Calculated properties

NbCaSi₂O₇ (C2), neutral O vacancy (V_O) (site 1 of 4), supercell size: 33 atoms
functional: r2SCAN
N(E) within ~0.4 eV of E_F: 0.551 states/eV per atom

Pd₃Co₄Fe₃ (P3m1)
functional: EAM (force field)
bulk modulus: 153 GPa

AgInSe₂ (silver indium diselenide) (R3̄m), Sc on the Ag site (Sc_Ag), dopant: Sc, 14.3%
functional: LDA
N(E) within ~0.4 eV of E_F: 0.183 states/eV per atom

WTe₂ (tungsten telluride), Se on the Te site (Se_Te) in a sheet, dopant: Se, 7.14%
functional: PBEsol
remark: doubtful
E_vac − E_VBM: 4.79 eV

half-Heusler SnCoTa, Hf on the Ta site (Hf_Ta), 1 out of 8
functional: r2SCAN
energy of substitution: -0.19 eV

BaV₂O₆ (barium metavanadate) (P2₁/c), (010) slab, 5.3 Å slab
functional: PBEsol
electron affinity (EA): 3.68 eV

GaCu₂Zr(110) surface (Fm3̄m), 6.5 Å slab
functional: r2SCAN
E_vac − E_F: 4.39 eV

InLa₄Te₃ (I4/mmm), Zn on the In site (Zn_In), 1 out of 4
functional: r²SCAN+SOC
N(E) within ~0.4 eV of E_F: 0.506 states/eV per atom

defect chalcopyrite mercury gallium sulfide (I4̄), neutral native S interstitial (Sᵢ), pure-element reservoirs, 35-atom supercell
functional: PBEsol
formation energy E_f: 1.59 eV

tetragonal strontium hafnium oxide (I4/mcm)
functional: WC
remark: doubtful: it includes the strain energy of another functional's geometry
heat of formation: -3.46 eV per atom
experiment: SrHfO3 (Pnma): formation enthalpy -1784 kJ/mol (298 K, Kubaschewski's thermochemical tables)

VSe (vanadium(II) selenide) (Cmcm), Fe on the vanadium site (Fe_V), 1 out of 16
functional: PBEsol
net spin magnetisation per cell: 0.948 μ_B
largest single-site spin moment (m_max): 2.786 μ_B

Ti₂ScN₂(010) surface (Immm), 10.3 Å slab
functional: PET-MAD-S 1.6 (machine-learned potential)
E_surf: 2.03 J m⁻²